Calculated properties

When delafossite PdCoO2 [R-3m] (-0.75% uniaxial strain along [1-100]) is calculated with mTASK, the average DOS within approximately ±0.2 eV of the Fermi level is 0.113 states/eV per atom.
We ran HISS on CaFeOS [P21] (biaxial ε∥ = -1.2%, (100) plane) and found that its total magnetic moment per atom is 0.00 Bohr magnetons per atom.
We ran BEEF-vdW on spinel zinc gallium oxide and found that its formation energy is -1.81 eV atom⁻¹.
When CaPdCuGa2 [I-4m2] is calculated with GGA-PBEsol (remark: without LO-TO splitting), the maximum zone-center phonon frequency (no LO-TO splitting) is 229 1/cm.
When B2PAs [I-42d] (uniaxially strained by -1.5% along [110]) is calculated with HISS, the calculated minimum direct band gap is 2.297 eV.
When LiMgSeCl [R3m] is calculated with HSE06 hybrid DFT, the calculated minimum direct band gap is 4.136 eV.
When Au2BrI [P-421m] (-0.5% uniaxial strain along [110]) is calculated with r²SCAN+D3(BJ), the lowest optical phonon frequency at Γ (imaginary shown as negative) is 19.24 1/cm.
When Sc4Pd3PtBi4 [P-43m] is calculated with r2SCAN meta-GGA, the formation energy is -0.96 eV atom⁻¹.
We ran GGA-PBEsol on LaLu2Ga2 [Fmmm] and found that its average DOS within approximately ±0.4 eV of the Fermi level is 0.842 states/eV per atom.
When PbGe2 [P-3m1] (constrained to the SnGe2 lattice) is calculated with v2-sregTM, the average DOS within approximately ±0.2 eV of the Fermi level is 0.115 states/eV per atom.
When YCo3B2 [P6/mmm] (constrained to the ScCo3B2 lattice) is calculated with revTPSS, the average DOS within approximately ±0.2 eV of the Fermi level is 0.534 states/eV per atom and the largest atomic spin magnetic moment is 0.000 μB.
We ran HSE06 hybrid DFT on Sr2PdGa3 [P-6m2] and found that its bulk modulus is 45 GPa.
When MgGdPtGe2 [I-4m2] is calculated with MS-PBEl, the average DOS within approximately ±0.2 eV of the Fermi level is 0.222 states/eV per atom, the DOS spin polarization near EF is -16.61 % and the largest atomic spin magnetic moment is 6.882 μB.
When TiSnPtSe6 [P3m1] (+2.4% biaxial strain in the (0001) plane) is calculated with r²SCAN+D3(BJ), the average DOS within approximately ±0.2 eV of the Fermi level is 0.203 states/eV per atom, the energy relative to the unstrained structure is 11.99 meV per atom and the mean biaxial stress (tension positive) is 3.340 GPa.
We ran Stillinger-Weber (force field) on ZnHg3Se4 [Amm2] (remark: without LO-TO splitting) and found that its maximum zone-center phonon frequency (no LO-TO splitting) is 320 1/cm.
When Sc2Co [I4/mcm] is calculated with HSE06 hybrid DFT, the mean atomic volume is 18.5 A^3/atom. Experimentally, it has a volume of 19.04 Å³/atom (diffraction).